DFT results

## cubic perovskite CsHgF3 (space group Pm-3m, cubic)
DFT (PBE) results
volume per atom: 20.4 Å³ per atom
experiment: volume 19.09 Å³/atom (diffraction)

## WMoSe4 (space group Cc, monoclinic)
rev-vdW-DF2 results
volume per atom: 20.6 Å³ per atom

## TaSn2S3Se3 (space group P3m1, trigonal)
PBE+D3(BJ) results
volume per atom: 22.5 Å³ per atom

## AuNiO2 (space group P-4m2, tetragonal)
DFT (PBEsol) results
volume per atom: 11.8 Å³ per atom

## NbTaC2 (space group R-3m)
PET-OMAD-S (machine-learned potential) results
volume per atom: 11.0 Å³ per atom

## CaFeCoSb2 (space group I-4m2, tetragonal)
DFT (PBE) results
remark: not the ground state
volume per atom: 20.7 Å³ per atom

## TiWRuCu (space group P4mm, tetragonal)
PET-OMat-S (machine-learned potential) results
volume per atom: 14.6 Å³ per atom

## Sn2GeSiO8 (space group Cmmm, orthorhombic), [010] axis strained uniaxially by -0.75%
SevenNet-l3i5+D3(BJ) (machine-learned potential) results
volume per atom: 10.4 Å³ per atom